Computed values

Compound, Symmetry, System, Functional, Remark, Result, experimental value
Zr2VRu3Si3, Amm2, -, BLYP, doubtful: it includes the strain energy of another functional's geometry, E_form -0.59 eV per atom, -
Li2AgIn, Fm-3m, -, PET-OMAD-S (machine-learned potential), -, E_form -0.26 eV per atom, -
Ag2Se, Pn-3m, -, CHGNet 0.3.0 (machine-learned potential), -, elastic constant C11 41.90 GPa; elastic constant C12 42.64 GPa; elastic constant C44 -0.28 GPa, -
ordered Ge0.1Si0.9, I-4, -, DFT-PBE, doubtful, effective mass of electrons 0.26 m₀, -
Ta4CN, P31m, -0.5% biaxial strain in the (0001) plane, DFT-PBEsol, -, length of lattice vector a 5.285 Å; c lattice constant 9.843 Å; D_calc 15.69 g/cm3; mean distance to the closest neighbouring atom 2.146 Å; shortest bond length from N to its first coordination sphere 2.136 Å; maximum distance from N to its first-shell neighbors 2.159 Å, -
zinc-blende BP, F-43m, -, DFT-PBEsol, -, shear modulus (VRH average) 163.7 GPa; Young's modulus E in the Hill approximation 371.2 GPa; elastic constant C11 345.8 GPa; elastic constant C12 80.36 GPa; elastic constant C44 188.4 GPa, "shear modulus 136 GPa, Young's modulus 362 GPa (polycrystal, nanoindentation), C11 315 GPa (zincblende), C12 100 GPa (zincblende, 298 K, Brillouin scattering), C44 160 GPa (293 K)"
LiAlSn2O6, R3, "+2.4% biaxial strain in the (0001) plane, other dimensions held", rigid-ion Morse (force field), -, elastic strain energy 15.48 meV/atom; average in-plane stress (tensile positive) 9.311 GPa, -
B3Al3P5As, Pmm2, -, MACE-MPA-0 (machine-learned potential), -, bulk modulus B 79 GPa, -
Cu, Fm-3m, at 9 GPa, DFT-PBEsol, -, theoretical bandgap 0.00 eV, "Cu (Fm-3m) at ambient pressure: band gap 0 eV (a metal, no gap)"
La4TeS3O4, Cm, +1% biaxial strain in the (100) plane, DFT-HSE06, -, theoretical bandgap 1.61 eV, -
InSc2N3, Cmc2_1, on the lattice of InGa2N3, DFT-PBEsol, -, mean distance to the closest neighbouring atom 1.998 Å; average nearest-neighbor distance at the 4-coordinate Sc site 1.992 Å, -
CdBi2SnS6, -, two-dimensional (2D) nanosheet, DFT-PBEsol, -, theoretical Eg (direct) 1.146 eV, -
ordered Hf0.25Ti0.75Si2, C222, -, DFT-r2SCAN, doubtful: it includes the strain energy of another functional's geometry, E_form -0.49 eV per atom, -
RhCu3Al8, C2, -, DFT-r2SCAN, -, DOS within ~0.4 eV of EF 0.337 states/eV per atom, -
SnSi5C6, P3m1, +2.4% biaxial strain in the (0001) plane, GW (G0W0 from PBEsol), -, theoretical bandgap 1.81 eV, -
zinc-blende SiGe, F-43m, -, PW91, -, theoretical bandgap 0.62 eV, "Si0.5Ge0.5 (alloy, amorphous): optical gap 1.45 eV (film, hydrogenated a-Si,Ge:H, about 50 at.% Ge, glow discharge, Tauc plot)"